Calculated properties

Within r2SCAN, tetragonal CsPb2Br5 [I4/mcm] is found to have a bulk modulus of 15 GPa. Experiment gives it a bulk modulus of 11.5 GPa (tetragonal layered, high-pressure diffraction).
tetragonal EuVO4 [I41/amd, tetragonal] was studied in HSEsol, where its volume equals 14 Å³ per atom.
Within RPBE, hexagonal Hf5Sn3 [P63/mcm, hexagonal] is found to have a volume of 23 Å³ per atom. When it is measured, the volume is 21.79 Å³/atom (diffraction).
2-MnP4 was studied in optB88-vdW, where its spin moment of Mn equals 0.00 μB.
Within r2SCANh, CsCl-type TlCl is found to have an isotropic shear modulus of 11.2 GPa, an isotropic Young's modulus of 29.8 GPa, an isotropic Poisson's ratio of 0.323, an elastic constant C11 of 47.5 GPa, an elastic constant C12 of 18.4 GPa and an elastic constant C13 of 18.4 GPa. In experiments on it, the shear modulus is 9.3 GPa, the Young's modulus is 24 GPa, the Poisson's ratio is 0.33, the C11 is 40.1 GPa (single crystal) and the C12 is 15.5 GPa (single crystal).
Within optB88-vdW, orthorhombic HoCoO3 [Pnma, orthorhombic] is found to have a volume of 10 Å³ per atom. Experiment gives it a volume of 10.27 Å³/atom (diffraction).
α-ZrPt was studied in HSEsol, where its lattice constant a equals 3.359 Å, its lattice constant b equals 10.337 Å and its lattice constant c equals 4.275 Å.
Within PBEsol, Ru2VGe [Fm-3m] is found to have a lattice constant a of 5.953 Å.
type-II clathrate Na3Si17 was studied in optB86b-vdW, where its formation energy equals 0.0 eV per atom.
B2 NiAl [Pm-3m, cubic] was studied in rVV10, where its volume equals 12 Å³ per atom. In the lab, NiAl (Pm-3m) shows a volume of 11.96 Å³/atom (diffraction).
L12 FePd3 [Pm-3m] was studied in HSE06+D3, where its formation energy equals -0.3 eV per atom. Experimentally, it has a formation enthalpy of -0.1658 eV/atom (high-temperature direct synthesis calorimetry).
Within r2SCANh, rhombohedral K3B6O10Br [R3m, rhombohedral] is found to have a volume of 13 Å³ per atom. Measurements on it find a volume of 13.12 Å³/atom (296 K, diffraction).
Within r2SCAN+D4, C15 YRh2 is found to have a volume of 17 Å³ per atom. Experimentally, it has a volume of 17.49 Å³/atom (diffraction).
tetragonal HfAg [P4/nmm, tetragonal] was studied in PBE+D3, where its formation energy equals -0.1 eV per atom.
tetragonal BaCuSeF [P4/nmm, tetragonal] was studied in rVV10, where its lattice constant a equals 4.278 Å and its lattice constant c equals 9.167 Å. When it is measured, a = 4.239, c = 9.122 Å.
orthorhombic CaIrO3 [Cmcm, orthorhombic] was studied in r2SCAN, where its cohesive energy equals 5.45 eV per atom.